Simulation summary

1. ordered TbTe0.25S0.75 (#194): r²SCAN+rVV10 volume per atom 23 A^3/atom
2. Al12Si (#204): r2SCAN meta-GGA volume per atom 17 A^3/atom
3. Na2ZnGe (#63): r²SCAN+rVV10 volume per atom 22 A^3/atom [measured: volume = 23.45 Å³/atom (167 K, diffraction)]
4. Ca3IrN3 (Cmcm): r2SCAN meta-GGA volume per atom 16 A^3/atom
5. Sc4In2O9 (#165): r2SCAN meta-GGA volume per atom 12 A^3/atom
6. BaIn4Te7 (#7): r²SCAN+rVV10 volume per atom 38 A^3/atom
7. Sr5Bi3N (#193): r²SCAN+rVV10 volume per atom 32 A^3/atom
8. Pd4Au5 (#139): r2SCAN meta-GGA volume per atom 16 A^3/atom
9. BaFe(SO4)2 (#2): r²SCAN+U volume per atom 14 A^3/atom
10. RbAu3Cd5 (#63): r2SCAN meta-GGA volume per atom 25 A^3/atom
11. Ag8Al (#162): r2SCAN meta-GGA volume per atom 17 A^3/atom
12. Sr2RhO4 (#142): r2SCAN meta-GGA volume per atom 14 A^3/atom
13. pyrochlore Y2Ti2O7: r2SCAN meta-GGA volume per atom 12 A^3/atom [measured: volume = 11.70 Å³/atom (293 K, diffraction)]
14. SrNi4O8 (#166): r²SCANh volume per atom 13 A^3/atom
15. La16Ni8O33 (I-4): r2SCAN meta-GGA volume per atom 13 A^3/atom
16. Hf4GaC2N (#194), spin polarisation off: r2SCAN meta-GGA volume per atom 14 A^3/atom